Calculated properties

## MnCoNi6 (P4/mmm), -1% uniaxial strain along [001]
MACE-MPA-0 (machine-learned potential) results
volume: 11 Å^3/atom

## Cu2NbTi (P4mm), on the lattice of TiMoCu2
DFT-r2SCAN results
N(E) within ~0.2 eV of E_F: 0.544 states/eV per atom
⟨v_F⟩: 3.510 10⁵ m/s

## InScGa2N4 (R3m)
DFT-PBE results
calculated bandgap: 1.1 eV

## InAl3N4 (I4/mmm)
SCAN results
remark: doubtful
CBM effective mass: 0.33 m₀

## SnCsBrCl2 (P4/mmm)
PET-MAD-S 1.6 (machine-learned potential) results
remark: without LO-TO splitting
ω_max(Γ): 72 cm-1

## GaAl2AsSb2 (Cm)
MACE-MPA-0 (machine-learned potential) results
lowest zone-center optical phonon frequency (negative if imaginary): 63.15 cm-1

## Sn3Si5 (Cm)
HSE06@PBE results
calculated bandgap: 0.7 eV

## SiAl6 (C2/m)
revPBE+D3(BJ) results
remark: doubtful: it includes the strain energy of another functional's geometry
E_f: 0.0 eV/atom

## GeSi2 (C2/m), +1.2% uniaxial strain along [100]
optB86b-vdW results
strain energy: 1.461 meV/atom
axial stress under uniaxial loading (tensile positive): 1.860 GPa

## Ga3PAs2 (P3m1)
PET-MAD-S 1.6 (machine-learned potential) results
modulus of rigidity (Hill average): 43.08 GPa
Young's modulus (Voigt–Reuss–Hill average): 106.5 GPa
elastic stiffness constant C11: 132.7 GPa
elastic stiffness constant C12: 38.83 GPa
elastic stiffness constant C13: 30.42 GPa
elastic stiffness constant C33: 142.0 GPa

## SrHf7 (Pmm2), +1.5% biaxial strain in the (001) plane
DFT-PBEsol results
N(E) within ~0.2 eV of E_F: 0.881 states/eV per atom
strain energy: 5.296 meV/atom
half-trace of the in-plane stress tensor (compression negative): 2.526 GPa

## CaBaO4 (P21/c)
PBEsol+D3 results
remark: doubtful: it includes the strain energy of another functional's geometry
E_f: -2.1 eV/atom

## 2H-CuScO2 (P6_3/mmc), +2.4% biaxial strain in the (10-10) plane, other dimensions held
DFT-r2SCAN results
remark: without LO-TO splitting
ω_max(Γ): 683 cm-1

## C40 chromium disilicide (P6_222), +3% uniaxial strain along [0001]
GW (G₀W₀@PBE) results
calculated bandgap: 0.5 eV
experiment: unstrained CrSi2 (P6222): band gap 0.3 eV (300 K)

## Zr3Si3N8 (R3), -1.5% biaxial strain in the (0001) plane
HSE06@PBE results
calculated E_g (direct): 3.933 eV

## germanium(II) oxide (GeO) (Pnma)
optB88-vdW results
volume: 17 Å^3/atom

## Zn3PbO4 (R3m)
rev-vdW-DF2 results
CBM effective mass: 0.17 m₀

## W2S3Se, sheet
PW91 results
remark: doubtful
EA: 3.5 eV

## ZrVS4, sheet
DFT (LDA) results
net magnetic moment μ: 0.1 μ_B/atom

## GaInBSb3 (P3m1)
PET-OMAD-S (machine-learned potential) results
E_f: 0.2 eV/atom

## KZn2BO3Cl2 (R32), +1.6% biaxial strain in the (0001) plane
DFT-PBEsol results
lattice constant a: 5.034 Å
cell parameter along the c axis: 25.24 Å
density: 2.695 g/cm³
mean nearest-neighbor separation: 1.903 Å
distance from oxygen to the closest atom in its first coordination shell: 1.383 Å
longest O–neighbour distance in the first coordination sphere: 1.383 Å
experiment: unstrained KZn2BO3Cl2 (R32): a = 4.962, c = 26.386 Å (293 K, X-ray diffraction)

## CoMn (P-6m2)
DFT-PBEsol results
N(E) within ~0.2 eV of E_F: 1.301 states/eV per atom
⟨v_F⟩: 3.168 10⁵ m/s

## NbSnTiTe6 (Cm)
MACE-MPA-0 (machine-learned potential) results
remark: doubtful: it includes the strain energy of another functional's geometry
E_f: -0.4 eV/atom

## InGaN2 (P3m1), -1.5% uniaxial strain along [1-100]
GFN1-xTB (tight binding) results
volume: 15 Å^3/atom

## PbZrSr2O6 (P4/mmm)
SCAN results
calculated E_g (direct): 1.345 eV

## NbTaN2 (P-6m2), +3.6% biaxial strain in the (10-10) plane, other dimensions held
revTPSS results
N(E) within ~0.2 eV of E_F: 0.188 states/eV per atom
⟨v_F⟩: 3.941 10⁵ m/s

## Pb2SSe (P4/mmm), at 3 GPa
DFT (LDA) results
calculated bandgap: 0.0 eV
experiment: PbS0.5Se0.5 (alloy, Fm-3m) at ambient pressure: band gap 0.33 eV (300 K)

## InGaAsSb (Pmm2), -2.25% uniaxial strain along [010], other dimensions held
DFT-PBEsol results
strain energy: 4.763 meV/atom
axial stress under uniaxial loading (tensile positive): -2.346 GPa

## Ni3Pd (Cmmm)
PW91 results
N(E) within ~0.2 eV of E_F: 1.612 states/eV per atom
⟨v_F⟩: 2.457 10⁵ m/s
spin polarization near the Fermi level: -80.22 %
maximum local spin moment: 0.725 Bohr magnetons

## Cu3Pt2Co3 (P-4m2)
BLYP results
N(E) within ~0.2 eV of E_F: 1.091 states/eV per atom
spin polarization near the Fermi level: -67.19 %
maximum local spin moment: 1.742 Bohr magnetons

## WTaS3Se (P3m1)
PBE+D3(BJ) results
N(E) within ~0.2 eV of E_F: 0.408 states/eV per atom

## Sn2HfRuO6 (P4/mmm), at 16 GPa
DFT-PBEsol results
N(E) within ~0.2 eV of E_F: 0.371 states/eV per atom
spin polarization near the Fermi level: 10.62 %
maximum local spin moment: 0.517 Bohr magnetons